First-principles data

Compound  Symmetry  System  Theory  Remark  Result  experiment
TaNbSe2S2I4  -  sheet, +3% uniaxial strain in its plane, at right angles to a shortest lattice vector, other dimensions held  DFT-PBE  doubtful  hole conductivity effective mass (directional harmonic mean) 1.523 m_e  -
GeSi2O6  C2, #5  +2.4% uniaxial strain along [100]  DFT (LDA)  doubtful  hole conductivity effective mass (directional harmonic mean) 2.872 m_e  -
sudovikovite (PtSe2)  -  -  vdW-DF-C09  -  volume 20 Å³ per atom  volume 20.18 Å³/atom (diffraction)
InGaO3  Pnma, #62  -  MACE-MPA-0 (machine-learned potential)  -  volume 11 Å³ per atom  InGaO3 (P63/mmc): volume 11.42 Å³/atom (diffraction)
Hf2N2O  C2/c, #15  -2% biaxial strain in the (001) plane  DFT-r2SCAN  -  average electron effective mass 0.75 m_e  -
Mg2AsI  R3m  +1.5% biaxial strain in the (0001) plane  DFT-PBEsol  -  ε_zz (z normal to the (0001) plane) -1.035 %  -
Na4SeSO8  F222, #22  -3.6% uniaxial strain along [100]  DFT-r2SCAN  -  a 5.768 Å; unit cell dimension b 10.05 Å; c-axis lattice parameter 12.51 Å; mass per unit volume 3.030 g/cm³; average nearest-neighbour interatomic distance 1.778 Å; shortest Na–neighbor distance in the first coordination shell 2.293 Å  -
CrNiTe2  P-3m1, #164  -  DFT-r2SCAN  doubtful: it includes the strain energy of another functional's geometry  formation energy -0.2 eV/atom  -